{"formula": "Co1 Fe1 Ni1 Pd1", "sg": "Pmmm", "case": "under uniaxial strain of -3% in the [100] direction", "xc": "PBE", "magnetic moment [μB/atom]": 1.4, "expt.": "unstrained Co1 Fe1 Ni1 Pd1 (alloy, Fm-3m): saturation moment per atom = 1.453 μB (50 K, isothermal magnetization)"}
{"formula": "indium(II) sulfide", "case": "nanosheet", "xc": "MACE-MPA-0 (machine-learned potential)", "average in-plane Young's modulus of the sheet [N/m]": 59.00}
{"formula": "strontium titanium oxide", "sg": "Amm2", "case": "+1.6% [100] uniaxial strain, lateral dimensions fixed", "xc": "rigid-ion Morse (force field)", "remark": "doubtful", "strain-induced change in total energy [meV/atom]": 2.346, "applied uniaxial stress (σ > 0 for tension) [GPa]": 3.772}
{"formula": "Zr3Ag", "sg": "Pm-3m", "case": "-1% biaxial strain in the (001) plane", "xc": "MACE-MPA-0 (machine-learned potential)", "remark": "without LO-TO splitting", "top zone-centre optical mode [cm^-1]": 179}